Calculated properties

compound; space group; method; computed E_gap [eV]; experiment
Sn2NbCl8; C2/m; HSE06; 1.55; -
C23H29O4P; P1; HSE06; 5.25; -
cubic Rb2SnCl6; Fm-3m, No. 225; HSE06; 3.80; optical gap 4.42 eV (powder, diffuse reflectance)
orthorhombic BaMn2O3; Immm, No. 71; HSE06; 2.69; -
orthorhombic CaAl2SiN4; Pmn21, No. 31; HSE06; 4.54; -
hexagonal LaMg6Ag4; P-6m2, No. 187; r2SCAN; 0.00; -
monoclinic Cs2HgF; C2/m, No. 12; HSE06; 0.00; -
monoclinic Li3FeO2F2; P2/c, No. 13; HSE06; 3.60; -
VNi2Ir2; C2/m; r2SCAN; 0.00; -
triclinic HgSc(CO3)2; P-1, No. 2; r2SCAN; 2.88; -
triclinic SrFeN2; P-1, No. 2; HSE06; 1.02; -
trigonal Ni2Ga2Al; P-3m1, No. 164; r2SCAN; 0.00; -
orthorhombic SrAg6O4; Pnna, No. 52; r2SCAN; 1.17; -
trigonal BaAlSiH; P3m1, No. 156; HSE06; 1.20; -
cubic Cs2KCdF6; Fm-3m, No. 225; HSE06; 0.26; -
orthorhombic Rb7O2I3; Cmmm, No. 65; HSE06; 1.92; -
monoclinic CsCuPo; C2/m, No. 12; HSE06; 0.82; -
K4AgAt3; Cmmm; HSE06; 2.23; -
orthorhombic Ag2BiTe3; Cmcm, No. 63; HSE06; 0.00; -
rhombohedral TlBiSeS; R3m, No. 160; r2SCAN+rVV10; 0.49; TlBiSeS (trigonal layered, hexagonal setting, S/Se disordered, R-3m): band gap 0.03 eV (2 K, infrared magneto-transmission)
defect chalcopyrite CdIn2Se4; I-4, No. 82; HSE06; 1.85; band gap 1.3 eV (β, indirect, absorption edge)
monoclinic MoP2O7; P21/c, No. 14; HSE06; 1.93; -
monoclinic Sr2UMoO6; P21/c, No. 14; HSE06; 2.46; -
orthorhombic RuIr2; Immm, No. 71; r2SCAN; 0.00; -